Computed values

SevenNet-0 (machine-learned potential) run on Zr2S3 (space group C2/m) finished: volume per atom = 20.6 A^3/atom
PBEsol run on PbSnCd2Se4 (space group R3m) finished: volume per atom = 24.8 A^3/atom
r2SCAN+rVV10 run on LiFeHfSnO6 (space group R3) (remark: not the ground state) finished: volume per atom = 11.1 A^3/atom
r²SCAN run on cubic V4GaS8, biaxial ε∥ = +1.5%, (001) plane finished: volume per atom = 17.5 A^3/atom [experiment: unstrained V4GaS8 (F-43m): volume = 17.34 Å³/atom (diffraction)]